Calculated properties

Crystal	Symmetry	measured	Theory	Remark	Result
Ta₃N₅ (tantalum(V) nitride)	Cmcm, #63	Ta3N5 (orthorhombic Ta3N5, Cmcm): highest zone-centre phonon = 910 cm⁻¹ (film, 300 K, Raman spectroscopy)	r2SCAN+D3	without LO-TO splitting	highest optical phonon frequency at Γ 906 cm-1
CuFeSe₂ (copper iron selenide)	P-42m, #111	-	B3LYP	-	theoretical minimum vertical gap between the valence and conduction bands 1.89 eV
B2 PtSc	Pm-3m, #221	a = 3.268 Å (CsCl type)	BEEF-vdW	-	lattice parameter a 3.315 Å
LiNaHSiB₃O₈	P2₁/c, #14	-	revPBE+D3	-	formation energy from the elements -2.29 eV per atom
cubic lanthanum oxide	-	La2O3 (C-form, Ia-3): optical gap = 5.6 eV (film, onset of strong absorption, UV absorption edge)	MS2	-	theoretical minimum vertical gap between the valence and conduction bands 3.87 eV
Zn₂MoO₇Se	P2₁, #4	-	PBE0	-	theoretical minimum vertical gap between the valence and conduction bands 6.14 eV
rock-salt lead selenide	Fm-3m, #225	zone-centre TO phonon = 44 cm⁻¹ (NaCl type, 77 K)	PBE0	without LO-TO splitting	highest optical phonon frequency at Γ 22 cm-1
chalcopyrite zinc tin arsenide	-	-	HSE06+D3	-	C33 102 GPa; C44 48.9 GPa; C66 48.8 GPa
6H-B NiBa₃Sb₂O₉	-	-	revPBE+D3	-	spin contribution to the Ni magnetic moment 1.48 Bohr magnetons
CeNiC2	Amm2	ordered moment = 0.25 μB (orthorhombic CeNiC2 type, for Ce, neutron diffraction)	BLYP	-	spin contribution to the Ce magnetic moment 0.68 Bohr magnetons
rock-salt lanthanum monoselenide	Fm-3m, #225	formation enthalpy = -398.5 kJ/mol (298.15 K, derived from measured atomisation enthalpy, Knudsen effusion mass spectrometry)	PET-OMATPES (a learned potential that was trained on r2SCAN), at its own relaxed structure and not DFT's	-	formation energy from the elements -2.28 eV per atom
CaNb₂O₆ (calcium metaniobate)	Pbcn, #60	volume = 12.41 Å³/atom (diffraction)	PET-OMat (a learned potential that was trained on PBE), at its own relaxed structure and not DFT's	-	atomic volume 13.2 A^3/atom